compound  space group  case  functional  remark  result  observed
2H-WSe2  P63/mmc  -  rev-vdW-DF2  -  computed smallest direct gap 1.520 eV  smallest direct gap 1.62 eV (300 K, piezoreflectance)
cubic IrGe2  Fm-3m  same cell size and shape as IrSn2  r²SCAN  -  computed band gap 0.00 eV  -
TiTa2Sb  P42/mmc  -  r²SCAN  -  volume 18.1 Å³/atom  -
rhombohedral Pd3Ca2As  R-3m  -  SevenNet-l3i5 (machine-learned potential)  -  volume 19.3 Å³/atom  -
trigonal AlSc2N3  P-3m1  ε_biax = +2.4% in the (0001) plane, all other strains zero  sX-LDA  -  computed smallest direct gap 2.858 eV  -
monoclinic GaIn2Ag3Te6  C2  -  r²SCAN  -  volume 32.9 Å³/atom  -
monoclinic AuKCsSb  P21/m  at 2 gigapascals  GGA-PBEsol  doubtful  static dielectric constant 12.0  -
rhombohedral ordered Cd0.25Zn0.75S0.75Se0.25  R3m  -  GGA-PBEsol  -  hole mass (harmonic mean over directions) 0.336 m_e; shear modulus (Hill average) 27.35 GPa; Young's modulus (Hill average) 72.65 GPa; elastic constant C11 114.7 GPa; elastic constant C12 53.44 GPa  -
hexagonal AlPd3  P63/mmc  -  GGA-PBEsol  -  bulk modulus 190 GPa  -
CaGaN  P4/nmm  -  HSE12s  -  density of states within about 0.2 eV of the Fermi level 0.118 states/eV per atom  -
SrSiN2  I-42d  -  AM05  doubtful: it includes the strain energy of another functional's geometry  formation energy -1.17 eV/atom  -
antiperovskite CuNi3N  -  -  SOGGA11  -  formation energy -0.07 eV/atom  -